{"compound": "B2 WMo", "space_group": "Pm-3m", "method": "PBE", "cell volume per atom [Å^3/atom]": 16.0}
{"compound": "ordered InAs0.5P0.25Sb0.25", "space_group": "P-42m", "method": "PET-MAD-S 1.6 (machine-learned potential)", "cell volume per atom [Å^3/atom]": 29.2}
{"compound": "InGaN2", "space_group": "P3m1", "method": "LDA", "cell volume per atom [Å^3/atom]": 13.0}
{"compound": "SnSi3O8", "space_group": "Immm", "method": "r2SCAN", "cell volume per atom [Å^3/atom]": 8.9}
{"compound": "Cu2ZnSnSTe3", "space_group": "P1", "method": "PET-OMat-S (machine-learned potential)", "cell volume per atom [Å^3/atom]": 26.9}
{"compound": "L12 PdCu3", "space_group": "Pm-3m", "method": "MACE-MPA-0 (machine-learned potential)", "cell volume per atom [Å^3/atom]": 12.9, "expt.": "volume 12.56 Å³/atom (diffraction)"}
{"compound": "Ge3Si3N8", "space_group": "P-6", "method": "rev-vdW-DF2", "cell volume per atom [Å^3/atom]": 11.6}
{"compound": "alpha-strontium disilicide", "method": "r2SCAN", "cell volume per atom [Å^3/atom]": 23.3, "expt.": "volume 23.04 Å³/atom (diffraction)"}
{"compound": "TiGeO4", "space_group": "Cmmm", "method": "rigid-ion Morse (force field)", "cell volume per atom [Å^3/atom]": 9.9}
{"compound": "GaAl4As3Sb2", "space_group": "R3m", "method": "PET-OMat-S (machine-learned potential)", "cell volume per atom [Å^3/atom]": 26.2}
{"compound": "ordered SnSi0.5Ge1.5N4", "space_group": "Pm", "method": "PET-MAD-S 1.6 (machine-learned potential)", "cell volume per atom [Å^3/atom]": 13.2}
{"compound": "Co2SbAsS2", "space_group": "P21", "method": "PBE", "cell volume per atom [Å^3/atom]": 15.7}
{"compound": "LiS", "space_group": "P63/mmc", "method": "MACE-MPA-0 (machine-learned potential)", "cell volume per atom [Å^3/atom]": 16.4}
{"compound": "ordered Sn0.75Si0.25", "space_group": "P-4m2", "method": "PBEsol", "cell volume per atom [Å^3/atom]": 32.3}
{"compound": "Ge3Si", "space_group": "C2/m", "method": "MACE-MPA-0 (machine-learned potential)", "cell volume per atom [Å^3/atom]": 22.5}
{"compound": "Sr2HgBi2", "space_group": "Ibam", "method": "PBEsol", "cell volume per atom [Å^3/atom]": 34.7}
{"compound": "YNbO4", "space_group": "P21", "method": "r²SCAN+rVV10", "cell volume per atom [Å^3/atom]": 11.8, "expt.": "YNbO4 (C2/c): volume 12.22 Å³/atom (diffraction)"}
{"compound": "zirconium tetrabromide (ZrBr4)", "space_group": "P2/c", "method": "MACE-MPA-0+D3(BJ) (machine-learned potential)", "cell volume per atom [Å^3/atom]": 32.0}
{"compound": "TaNb5O15", "space_group": "P1", "method": "r2SCAN", "cell volume per atom [Å^3/atom]": 12.8}
{"compound": "Mg2PbO4", "space_group": "Fd-3m", "method": "LDA", "cell volume per atom [Å^3/atom]": 11.6}
{"compound": "ScInGeSiO7", "space_group": "P1", "method": "MACE-MPA-0 (machine-learned potential)", "cell volume per atom [Å^3/atom]": 12.7}
{"compound": "B2 cesium chloride", "method": "PET-OMat-S (machine-learned potential)", "cell volume per atom [Å^3/atom]": 37.3, "expt.": "volume 35.04 Å³/atom (diffraction)"}
{"compound": "Sr6GaBiO2", "space_group": "P4/mmm", "method": "r²SCAN+rVV10", "cell volume per atom [Å^3/atom]": 26.6}
{"compound": "Al4N2SbP", "space_group": "Pm", "method": "PBE", "cell volume per atom [Å^3/atom]": 16.5}